DFT results

monoclinic ordered AlNb$_{2}$Mo$_{0.5}$W$_{2.5}$ (Cm) by LDA (remark: doubtful: it includes the strain energy of another functional's geometry) -> energy of mixing from AlNb2Mo3 and AlNb2W3 in the Cmmm structure 4.866 meV/atom
cubic strontium calcium gold phosphide SrCaAuP (F-43m) by MACE-MPA-0 (machine-learned potential) -> shear modulus (Hill average) 15.94 GPa, Young's modulus (Hill average) 42.34 GPa, elastic constant C11 90.07 GPa, elastic constant C12 16.49 GPa, elastic constant C44 8.39 GPa, Poisson's ratio (Hill average) 0.328
trigonal PtS$_{6}$Se$_{2}$Sn$_{3}$ (P3m1) by mBEEF (remark: doubtful: it includes the strain energy of another functional's geometry) -> formation energy -0.39 eV per atom
tetragonal Au$_{2}$GeHgTe$_{4}$ (I-42m) by r²SCAN -> lattice constant a 6.395 Å, lattice constant c 12.40 Å, density 7.715 g/cm³, mean distance to the nearest neighbour 2.700 Å, shortest distance from Te to its first shell of neighbours 2.656 Å, longest distance from Te to its first shell of neighbours 2.881 Å
AlPt (Pmma) by HISS -> computed band gap 0.00 eV; vs expt.: AlPt (P213): band gap = 0 eV (a metal, no gap)
cubic Ba$_{2}$GeO$_{6}$Zr (Fm-3m) by revPBE0 -> computed band gap 6.47 eV
tetragonal intermetallic MgAu$_{2}$Ga (P4/mmm) by r²SCAN -> volume 17.0 Å³ per atom; vs expt.: MgAu2Ga (P63/mmc): volume = 17.91 Å³/atom (297 K, diffraction)
trigonal HfMoS$_{3}$Te (P3m1) by HSEsol -> computed band gap 0.00 eV